First-principles data

Compound & Space group & System & experiment & Functional & Remark & Result \\
\hline
zirconium selenide ZrSe₃ & Cmcm, orthorhombic & under an applied pressure of 1 GPa & - & r²SCAN+D3(BJ) & - & calculated direct gap Eg,dir 0.746 eV \\
BaGe₇P₁₀ & P1, triclinic & using the BaSi₇P₁₀ cell parameters & - & r²SCAN-L & - & calculated direct gap Eg,dir 0.893 eV \\
C₅FeO₅ & C2/c, monoclinic & (001) plane strained biaxially by +2%, remaining dimensions unchanged & - & evGW0@r²SCAN & - & calculated direct gap Eg,dir 6.924 eV \\
gallium scandium nitride GaSc₃N₄ & Imm2, orthorhombic & - & - & HSE06 & - & calculated direct gap Eg,dir 2.370 eV \\
C₂₆H₁₀N₄ & P1̄, triclinic & - & - & r²SCAN50 & doubtful: the k-mesh, or the interpolation on it, may be too coarse & calculated direct gap Eg,dir 2.632 eV \\
B4BiAsSb2 & Amm2 & -1.6% biaxial strain in the (001) plane & - & evGW0@r²SCAN & - & calculated direct gap Eg,dir 1.126 eV; median energy of optical transitions 5.451 eV \\
COTe & R3m & - & - & HSE06+D3 & - & calculated direct gap Eg,dir 4.150 eV; Voigt–Reuss–Hill shear modulus 2.62 GPa; aggregate Young's modulus Y (VRH) 6.45 GPa; elastic constant C11 5.86 GPa; elastic constant C12 1.83 GPa; elastic constant C13 0.73 GPa \\
zirconium titanium oxide ZrTiO₄ & P4̄2₁m, tetragonal & +1% strain applied along the [001] axis & unstrained ZrTiO4 (alloy, Pbcn): band gap = 3.65 eV (diffuse reflectance at room temperature) & PBEsol & - & calculated direct gap Eg,dir 2.379 eV \\
H-type La₂Si₂O₇ & - & +1.5% strain along [010], no Poisson relaxation & - & DD-RSH-CAM & - & calculated direct gap Eg,dir 8.545 eV \\
HfSn₄S₈Se₂ & C2/m, monoclinic & +1.5% (001) biaxial strain & - & r²SCAN+D3(BJ) & - & calculated direct gap Eg,dir 1.406 eV \\
lanthanum lithium cadmium arsenide LaLiCdAs₂ & P3m1, trigonal & +1.5% (0001) biaxial strain & - & HSE06 & - & calculated direct gap Eg,dir 1.484 eV; directional harmonic mean hole mass ⟨1/mh*⟩⁻¹ 0.232 m_e; strain energy Es 3.929 meV/atom; direction-averaged in-plane stress σip (positive for tension) 1.714 GPa \\
cadmium niobium oxide CdNb₂O₆ & C2/m, monoclinic & -3.6% (001) biaxial strain & - & PBEsol & - & calculated direct gap Eg,dir 3.455 eV \\
Cs₂TiF₂Br₂Cl₂ & Fmmm, orthorhombic & - & - & HSE06 & - & calculated direct gap Eg,dir 3.256 eV \\
ScAl₃BN₅ & Cm, monoclinic & using the GaAl₃BN₅ cell parameters & - & HSE06 & - & calculated direct gap Eg,dir 3.794 eV \\
MgGeAs₂ & I4̄2d, tetragonal & -1.2% (100) biaxial strain & - & HSE06 & - & calculated direct gap Eg,dir 1.595 eV; directional harmonic mean hole mass ⟨1/mh*⟩⁻¹ 0.206 m_e; strain energy Es 2.055 meV/atom; direction-averaged in-plane stress σip (positive for tension) -1.086 GPa \\
Ca₄BiSe₂Cl & I4/mmm, tetragonal & - & - & r²SCAN & - & calculated direct gap Eg,dir 1.521 eV \\